{"formula": "KAg2BiCl6", "sg": "R-3", "xc": "r²SCAN", "mean atomic volume [Å³/atom]": 30.7}
{"formula": "Y6WS12", "sg": "R-3", "case": "-1.6% biaxial strain in the (0001) plane", "xc": "MACE-MPA-0 (machine-learned potential)", "mean atomic volume [Å³/atom]": 23.0}
{"formula": "KS", "sg": "P-62m", "xc": "r²SCAN", "mean atomic volume [Å³/atom]": 30.5}
{"formula": "Ga5B2P4Sb3", "sg": "R3m", "xc": "r²SCAN", "mean atomic volume [Å³/atom]": 20.8}
{"formula": "HfZr3Sn2As2", "sg": "P3m1", "xc": "HSEsol", "mean atomic volume [Å³/atom]": 21.4}
{"formula": "Ag2CuGa2", "sg": "C2/m", "xc": "PBEsol", "mean atomic volume [Å³/atom]": 15.3}
{"formula": "Mg3Pt2Sn4", "sg": "C2/m", "xc": "r²SCAN", "mean atomic volume [Å³/atom]": 20.9}
{"formula": "gray As", "sg": "R-3m", "xc": "LDA", "mean atomic volume [Å³/atom]": 20.4, "experimental value": "volume = 21.53 Å³/atom (diffraction)"}
{"formula": "OsPd8", "sg": "I4/mmm", "xc": "MS1", "mean atomic volume [Å³/atom]": 14.5}
{"formula": "TiNbPd8", "sg": "P4/m", "case": "at 6 GPa", "xc": "HSE06", "mean atomic volume [Å³/atom]": 14.6}
{"formula": "Cu2ZnGaTe4", "sg": "I-4", "case": "+1% uniaxial strain along [100]", "xc": "r²SCAN", "mean atomic volume [Å³/atom]": 27.0}
{"formula": "Ag2PbSnO4", "sg": "P-6m2", "xc": "r²SCAN", "mean atomic volume [Å³/atom]": 16.8}
{"formula": "Sc6Ga2N", "sg": "Fm-3m", "xc": "MACE-MPA-0 (machine-learned potential)", "mean atomic volume [Å³/atom]": 19.0}
{"formula": "C10H6N2O4", "sg": "P-1", "case": "at 3 GPa", "xc": "optPBE-vdW", "mean atomic volume [Å³/atom]": 8.9, "experimental value": "C10H6N2O4 (P-1) at ambient pressure: volume = 10.78 Å³/atom (diffraction)"}
{"formula": "Ba3CaSn2O9", "sg": "P-3m1", "case": "-1% biaxial strain in the (10-10) plane", "xc": "vdW-DF2", "mean atomic volume [Å³/atom]": 16.3}
{"formula": "MgHg3S4", "sg": "R3m", "xc": "OFR2", "mean atomic volume [Å³/atom]": 24.9}
{"formula": "Ag12In3Bi", "sg": "Im-3m", "case": "-3.6% uniaxial strain along [001]", "xc": "r²SCAN", "mean atomic volume [Å³/atom]": 18.9}
{"formula": "Pt5CuP", "sg": "P4/mmm", "case": "+1.5% biaxial strain in the (001) plane", "xc": "PET-MAD-S 1.6 (machine-learned potential)", "mean atomic volume [Å³/atom]": 15.0}
{"formula": "Cd3Se2Te", "sg": "P31m", "xc": "N12", "mean atomic volume [Å³/atom]": 30.5}
{"formula": "SnSiC4As8", "sg": "P-43m", "xc": "PBEsol", "mean atomic volume [Å³/atom]": 76.6}
{"formula": "Bi2TeSeS", "sg": "C2/m", "xc": "PET-OMat-S+D3(BJ) (machine-learned potential)", "mean atomic volume [Å³/atom]": 29.1}
{"formula": "C4H12F4O2Se2Sn2", "sg": "P-1", "case": "at 4 GPa", "xc": "r2SCAN+D3(BJ)-ATM", "mean atomic volume [Å³/atom]": 9.9}
{"formula": "PbGe4Se3Te2", "sg": "I4mm", "xc": "MACE-MPA-0 (machine-learned potential)", "mean atomic volume [Å³/atom]": 27.0}
{"formula": "NaLi2Rh3Se6", "sg": "R-3", "xc": "HSE06", "mean atomic volume [Å³/atom]": 18.8}
{"formula": "Ca2Ir2Al", "sg": "Immm", "case": "-1.5% uniaxial strain along [001]", "xc": "MACE-MPA-0 (machine-learned potential)", "mean atomic volume [Å³/atom]": 20.5}
{"formula": "CO2", "sg": "Pbcn", "case": "-1.5% biaxial strain in the (100) plane", "xc": "r2SCAN+D3(BJ)", "mean atomic volume [Å³/atom]": 14.0, "experimental value": "unstrained CO2 (Pa-3): volume = 14.82 Å³/atom (150 K, diffraction)"}
{"formula": "Ac2CrAlO6", "sg": "P4/mmm", "xc": "PBEsol", "remark": "not the ground state", "mean atomic volume [Å³/atom]": 11.6}
{"formula": "Y2H2BrI3", "sg": "P3m1", "case": "P3m1 order with 20% unlike pairs", "xc": "rev-vdW-DF2", "mean atomic volume [Å³/atom]": 25.2}
{"formula": "RhSn2", "sg": "Cmce", "xc": "r²SCAN", "mean atomic volume [Å³/atom]": 20.5, "experimental value": "RhSn2 (I4/mcm): volume = 19.25 Å³/atom (diffraction)"}
{"formula": "Pb2SnTi3O9", "sg": "P4/mmm", "case": "at 2 GPa", "xc": "PBEsol", "mean atomic volume [Å³/atom]": 11.9}
{"formula": "Cs2FeBrF6", "sg": "I4/mmm", "case": "-2.4% uniaxial strain along [110]", "xc": "LDA+U", "mean atomic volume [Å³/atom]": 18.0}
{"formula": "YLuCd2P2O2", "sg": "P2/m", "xc": "r²SCAN", "mean atomic volume [Å³/atom]": 18.1}